DFT results

tetragonal urea (CH4N2O), pressurized to 4 GPa by r²SCAN+rVV10 → theoretical direct band gap 5.689 eV; vs lab value: CH4N2O (P-421m) at ambient pressure: optical gap 6.18 eV (optical data)
elemental chlorine (Cl) in Cmce, +2.25% [100] uniaxial strain, lateral dimensions fixed by GW (G0W0@HSE06) → theoretical direct band gap 7.063 eV
lead(II) zirconate (PbZrO3) in Amm2, -0.75% axial strain in the [001] direction by DD-r²SCANH → theoretical direct band gap 4.543 eV
C14H12N2S4 in P-1, pressurized to 8 GPa by HISS → theoretical direct band gap 1.458 eV
rubidium niobate (RbNbO3) in R3m by mBEEF → theoretical direct band gap 4.416 eV
zinc monosulfide (ZnS) in P6_3/mmc by PBEsol → theoretical direct band gap 1.587 eV; vs lab value: ZnS (cubic, F-43m): band gap 3.68 eV (298 K)
Bi2 O6 U1 in P-3m1, +2% (0001) biaxial strain by HSE06 → theoretical direct band gap 3.165 eV, directionally averaged hole effective mass (harmonic mean) 1.559 m0
Ba3 Ge2 O8 Sr1 in Amm2 by HSE06 → theoretical direct band gap 4.428 eV
Bi2 Cl1 La1 O4 in P4/mmm, in the TmBi2O4Cl lattice by PBEsol → theoretical direct band gap 1.633 eV; vs lab value: unstrained Bi2 Cl1 La1 O4 (P21/c): band gap 2.79 eV (powder, optical absorption edge)
γ-magnesium dihydride in Pbcn, +0.8% axial strain in the [010] direction by r2SCAN → theoretical direct band gap 4.496 eV
rock-salt InN in Fm-3m by r2SCAN → theoretical direct band gap 1.267 eV; vs lab value: InN (P63mc): band gap 0.7 eV (photoluminescence)
LaCO in C2/m by optB88-vdW → theoretical direct band gap 3.062 eV
Ag1 Au1 K2 Te2 in C2/m by LDA → theoretical direct band gap 1.878 eV
tricalcium divanadate (Ca3V2O8) in C2/m by evGW@r²SCAN → theoretical direct band gap 7.190 eV; vs lab value: Ca3V2O8 (R3c): optical gap 3.5 eV (fundamental absorption boundary, optical absorption)
O2 Sb2 Se1 in Immm by HSE06 (remark: doubtful) → theoretical direct band gap 0.879 eV
C6H22Br4N2Sn in P-1 by mBEEF → theoretical direct band gap 4.543 eV
Cd3 Hg1 S2 Se2 in R3m by r²SCAN+rVV10 → theoretical direct band gap 0.549 eV
Al1 Ga1 In2 P4 in R3m, -0.8% (0001) biaxial strain by PBE0 → theoretical direct band gap 2.439 eV
Hg4 Se2 Te3 Zn1 in I-4m2 by HSE06 → theoretical direct band gap 0.169 eV
Cd1 Cu2 Ge1 Te4 in I-42m, +2% [001] uniaxial strain, lateral dimensions fixed by r2SCAN (remark: doubtful: the gap is so narrow that the bands may be crossed or inverted) → theoretical direct band gap 0.069 eV
ZnPo in P63mc, +2% biaxial strain in the (0001) plane by r²SCAN0 → theoretical direct band gap 1.308 eV, E(ε) − E(0) 7.425 meV per atom, mean in-plane stress σ_∥ (positive = tensile) 1.953 GPa
C2H6Mg in P2_1/c by DD-RSH-CAM → theoretical direct band gap 6.537 eV
C18H12N6NiS4 in P-1, pressurized to 2 GPa by HISS → theoretical direct band gap 2.337 eV
Cl2 Hg1 S1 Sb2 Se1 in Cm, -2% (100) biaxial strain by evGW0@r²SCAN → theoretical direct band gap 2.375 eV